Simulation summary

| formula | space group | system | functional | remark | result | expt. |
|---|---|---|---|---|---|---|
| VMo2Si3C6 | P3m1 | - | mBEEF | - | DOS within ~0.4 eV of EF 0.298 states/eV per atom | - |
| Ba2GaO4 | I4/mmm | - | SevenNet-l3i5 (machine-learned potential) | - | enthalpy of formation -2.16 eV per atom | - |
| 1T-HfSe2 | P-3m1 | +3% strain along the [0001] axis, no transverse cell relaxation | HSE06+D3 | - | theoretical direct band gap 2.244 eV; harmonic average of the effective mass of holes over crystal directions 0.266 m_0; energy difference ΔE with respect to the unstrained lattice 1.169 meV per atom; σ (uniaxial, tension positive) 0.547 GPa | unstrained HfSe2 (1T, P-3m1): smallest direct gap 2.02 eV (reflectivity) |
| SnPbGe3Si | Cm | Cm chemical order, 71% hetero-pairs | SevenNet-0 (machine-learned potential) | - | average volume per atom 28.3 Å³/atom | - |
| CuAg5 | Cmmm | - | r2SCAN | - | DOS within ~0.2 eV of EF 0.281 states/eV per atom | - |
| Fe4Ir2GaGe | P-4m2 | - | optB86b-vdW | - | DOS within ~0.2 eV of EF 0.537 states/eV per atom; spin polarization near the Fermi level -27.82 %; largest local spin magnetic moment μ_spin 2.775 μB | - |
| NaLiLuSbS4 | P2/m | - | revPBE0 | - | theoretical band gap 2.81 eV | - |
| SrMnSb2 | P4/nmm | +1.5% (001) biaxial strain, out-of-plane dimension fixed | TPSS | - | magnetic moment per atom 0.00 μB per atom | - |
| Cs2NaGaBr6 | Fm-3m | fixed Cs2NaInBr6 cell | r2SCAN | - | bulk modulus 14 GPa | - |
| Pb3Hg2S4Se | I-4m2 | - | PET-OMat-S (machine-learned potential) | - | lowest zone-center optical phonon frequency (negative if imaginary) -28.79 cm-1 | - |
| Al2TeS | P4/mmm | - | PBEsol | - | DOS within ~0.2 eV of EF 0.347 states/eV per atom; mean Fermi velocity ⟨vF⟩ 8.273 10⁵ m/s | - |
| tau-MnAl | P4/mmm | - | LDA | doubtful: it includes the strain energy of another functional's geometry | enthalpy of formation -0.12 eV per atom | MnAl (phase not stated): formation enthalpy -43.4 kJ/mol |